Q: What does PBEsol+D3 give for the (11-20) surface of BiGaO3 [R3c] (5.5 Å film)?
A: The calculated minimum vertical band gap is 2.507 eV.

Q: What does HSEsol give for the (100) surface of TiSiO4 [Cmmm] (15.7 Å film)?
A: The calculated minimum vertical band gap is 2.406 eV.

Task: estimate the HSE06@PBE result for a sheet of alpha-SnSe [Pnma] (1 layer).
Answer: calculated minimum vertical band gap 1.456 eV
When bulk SnSe (orthorhombic (GeS-type, Pnma)) is measured, the smallest direct gap is 1.07 eV (single crystal, 20 K, photoreflectance).

Task: estimate the PBEsol result for Rb2SnO2 [P2_12_12_1, orthorhombic].
Answer: calculated minimum vertical band gap 2.172 eV

Task: estimate the HSE06@PBE result for a Li2NbBiO6(11-20) slab [R-3, rhombohedral] (film 10.4 angstroms in thickness).
Answer: calculated minimum vertical band gap 2.495 eV

Task: estimate the HSEsol result for the (100) surface of HfTiO4 [I-4m2] (5.8 Å film).
Answer: calculated minimum vertical band gap 4.373 eV

Task: estimate the HSE06@PBE result for the (100) surface of theta-Al2O3 [C2/m] (5.7 Å film).
Answer: calculated minimum vertical band gap 6.149 eV
In experiments on bulk Al2O3 (sapphire, R-3c), the band gap is 9.0 eV (300 K).

Q: What does PBE0@PBE give for a (110) thin film of aluminium arsenide (approximately 10 Å thick)?
A: The calculated minimum vertical band gap is 2.610 eV.

Task: estimate the r2SCAN result for the (111) surface of YB6 [Pm-3m] (4.7 Å film).
Answer: calculated minimum vertical band gap 0.228 eV

Q: What does PBE0@PBE give for Pb6S3SeTe2 [P2/m]?
A: The calculated minimum vertical band gap is 1.161 eV.

Task: estimate the HSE06 result for a Pb4SnSe4Te(11-20) slab [R3m, rhombohedral] (film 6.5 angstroms in thickness).
Answer: calculated minimum vertical band gap 0.914 eV
When bulk Pb4SnSe4Te (alloy, Fm-3m) is measured, the band gap is 0.14 eV (300 K, handbook value).

Task: estimate the HSE06@PBE result for a nanosheet of BiSbS3 [C2/m, monoclinic] (1-layer).
Answer: calculated minimum vertical band gap 2.068 eV

Q: What does rev-vdW-DF2 give for 2H-tungsten(IV) sulfide?
A: The calculated minimum vertical band gap is 1.803 eV.
In experiments on it, the smallest direct gap is 1.97 eV (roughly, as the A exciton's energy, at an unstated temperature, by spectroscopic ellipsometry, on exfoliated multilayer flakes).

Q: What does PBEsol give for the (100) surface of HfO2 [P42/nmc] (9.0 Å film)?
A: The calculated minimum vertical band gap is 3.283 eV.
Experimentally, bulk HfO2 (monoclinic, P21/c) has a smallest direct gap of 5.61 eV (powder, 300 K, diffuse reflectance).

Task: estimate the HSE06 result for a sheet of CuTe2Cl [P21/c] (2 layers).
Answer: calculated minimum vertical band gap 1.523 eV

Q: What does HSE06@PBE give for ordered CdSe0.5Te0.5 [P3m1, trigonal]?
A: The calculated minimum vertical band gap is 0.862 eV.